First-principles data

GFN1-xTB (tight binding) gives ordered W0.75Mo0.25Se2 (P-6m2) a cell volume per atom of 19 Å³ per atom.
MACE-MPA-0 (machine-learned potential) gives HfSn2GeO8 (Cmm2) (+1.5% [100] uniaxial strain) a cell volume per atom of 12 Å³ per atom.
PBE predicts that ordered Si0.5Sn0.5 (P6_3/mmc) has a cell volume per atom of 23 Å³ per atom.
PBE gives hexagonal FeGe (P6/mmm) (spins ferromagnetic) a cell volume per atom of 14 Å³ per atom. When FeGe (P213) is measured, the volume is 12.89 Å³/atom (diffraction).
MACE-MPA-0 (machine-learned potential) predicts that SrCaTi2O6 (I-42m) ((001) plane strained biaxially by +1.6%) has a cell volume per atom of 12 Å³ per atom.
PBE gives CrMnO3 (R-3) a cell volume per atom of 10 Å³ per atom.
PET-OMat-S (machine-learned potential) predicts that GaAlS3 (Cc) ((001) plane strained biaxially by +0.75%) has a cell volume per atom of 23 Å³ per atom.
PBE predicts that LuYAl2O6 (R32) (at 1.5 gigapascals) has a cell volume per atom of 10 Å³ per atom.
PBE gives ruthenium monosilicide (F-43m) a cell volume per atom of 19 Å³ per atom.
CHGNet 0.3.0 (machine-learned potential) gives Sr3CoIrO6 (R-3c) a cell volume per atom of 14 Å³ per atom.
MACE-MPA-0 (machine-learned potential) gives HfNiSi2 (Pmn21) a cell volume per atom of 14 Å³ per atom.
r2SCAN gives calcite-type ferric borate (remark: not the ground state) a cell volume per atom of 9 Å³ per atom. Measurements on it find a volume of 8.95 Å³/atom (diffraction).